Calculations on CoNi5Al6 (Cmmm) with r2SCAN yield a shear modulus of 92.5 GPa, a Young's modulus of 236 GPa, a Poisson ratio of 0.27, a density of 6.06 g/cm³, a hydrostatic bulk modulus of 174 GPa and a universal anisotropy index of 1.3. With r2SCAN, we obtain for Fe1 Ge2 (C2/m, monoclinic) a net moment of 0.0 μB per atom. Calculations on Sn1 Ta1 Zr1 (I4/mmm, tetragonal) with r2SCAN (remark: metallic, and in good metals electrons carry most of the heat) yield a bulk over shear modulus of 2.98, a longitudinal sound speed of 4.43 km/s, a transverse sound speed of 2.13 km/s, a mean sound speed of 2.40 km/s, a Debye temperature of 258 K and a minimum lattice thermal conductivity of 0.63 W/(m K). With r2SCAN, we obtain for Rh5 Sn3 (Pbam, orthorhombic) a states at the Fermi level per eV per atom of its element (Rh 4d) of 0.95, a states at the Fermi level per eV per atom of its element (Sn 5s) of 0.061 and a states at the Fermi level per eV per atom of its element (Sn 5p) of 0.13. Calculations on Bi2 I1 O4 Sm1 (P4/mmm, tetragonal) with r2SCAN yield a distance to the next valence band of 0.18 eV. With r2SCAN+U, we obtain for rhodochrosite (MnCO3) a nearest neighbours (C–O) of 1.29 Å and a nearest neighbours (Mn–O) of 2.20 Å. Calculations on Au3 Ca1 Si1 (P4/nmm, tetragonal) with r2SCAN yield a volume of 20 Å³ per atom. Calculations on Br4 I2 Np1 Rb2 (C2/m, monoclinic) with r2SCAN+rVV10 yield an energy above hull of 23 meV/atom, a cohesive energy of 3.42 eV/atom, a density of 4.70 g/cm³ and a formation energy with spin-orbit coupling of -1.699 eV/atom. With r2SCAN, we obtain for Au8 Ga2 In3 (C2/m, monoclinic) a field gradient Vzz (Ga) of 3.08 ×10²¹ V/m², a field gradient's asymmetry (Ga) of 0.47, a quadrupole coupling size (Ga) of 12.7 MHz and a highest NQR line (Ga) of 6.60 MHz. Calculations on Ba3Cu2 (P-3m1) with r2SCAN yield a colour CIELAB (L*) of 62, a colour CIELAB (a*) of 27, a colour CIELAB (b*) of -11 and a colour CIELAB (C*) of 29. With r2SCAN, we obtain for La1 Mg1 Zn2 (P6$_{3}$/mmc, hexagonal) an energy of formation of -0.3 eV per atom. Calculations on Ag1 Ca2 Zn1 (P2$_{1}$/m, monoclinic) with r2SCAN yield an elastic constant (C11) of 54.7 GPa, an elastic constant (C12) of 29.5 GPa, an elastic constant (C13) of 25.1 GPa, an elastic constant (C22) of 59.2 GPa, an elastic constant (C23) of 32.7 GPa and an elastic constant (C33) of 44.6 GPa. With r2SCAN, we obtain for N2 Pt1 Zr4 (Cmcm, orthorhombic) a permittivity at 633 nm (ε1) of 0.79 and a permittivity at 633 nm (ε2) of 16. With r2SCAN, we obtain for MnFeSb (Pnma) a mean Bader basin volume (Mn) of 13.8 Å³, a mean Bader basin volume (Fe) of 13.1 Å³ and a mean Bader basin volume (Sb) of 26.4 Å³. With r2SCAN, we obtain for Ca2Pd5Sb2 (P4/mmm) a unscreened plasma energy of free electrons of 4.85 eV, a least unscreened plasma energy over polarisations of 4.77 eV, a lowest plasmon of 11.58 eV, a plasmonic quality −ε1/ε2 at 633 nm of 0.10, a sunlight absorbed by an opaque piece of 41 % and a daylight through a 10 nm film of 30 %. With r2SCAN shifted to the HSE06 gap, we obtain for Bi1 Cs1 O5 Sr2 (Immm, orthorhombic) an onset of direct absorption at 1 per μm of 3.43 eV, a theoretical onset above band gap of 0.66 eV, an onset of direct absorption at 10 per μm of 3.84 eV, a direct absorption at 589 nm of 0.00 per μm and an efficiency of an ideal solar cell 0.5 μm thick by direct absorption of 2.1 %. Calculations on P1 Rh2 Si1 Yb1 (I4mm, tetragonal) with r2SCAN yield a mean Bader basin volume (Yb) of 14.6 Å³, a mean Bader basin volume (Rh) of 17.3 Å³, a mean Bader basin volume (Si) of 12.0 Å³ and a mean Bader basin volume (P) of 17.3 Å³. Calculations on Ni4Pt3Zn (Pmma) with r2SCAN yield a magnetisation of 0.41 T and a spin polarisation at Fermi level of -47 %. With r2SCAN, we obtain for NiPdAu (P4/nmm) an interband ε2 (3 eV) of 9.5 and an interband ε2 (5 eV) of 4.9. With HSE06, we obtain for NiCr3P6Te2O24 (P1) a sizes of the largest moments within atomic spheres (Cr) of 2.46 μB, a sizes of the largest moments within atomic spheres (Ni) of 1.69 μB and a sizes of the largest moments within atomic spheres (Te) of 0.18 μB. Calculations on AgTaF6 (P42/mcm) with r2SCAN yield a volume of 15 Å³ per atom. In experiments on it, the volume is 14.98 Å³/atom (diffraction). Calculations on Ga1 I6 In3 K2 (C2/m, monoclinic) with r2SCAN+rVV10 yield a mean Bader charge (K) of 0.82 e, a mean Bader charge (In) of 0.64 e, a mean Bader charge (Ga) of 0.57 e and a mean Bader charge (I) of -0.68 e. Calculations on Al1 Fe8 Nb1 Ta2 (P3m1, trigonal) with r2SCAN yield a magnetisation of 1.17 T and a spin polarisation at Fermi level of 25 %. Calculations on Cr3 Mn3 Nb2 O16 (P1, triclinic) with r2SCAN+U yield a mean electron mass of 6.30 electron masses.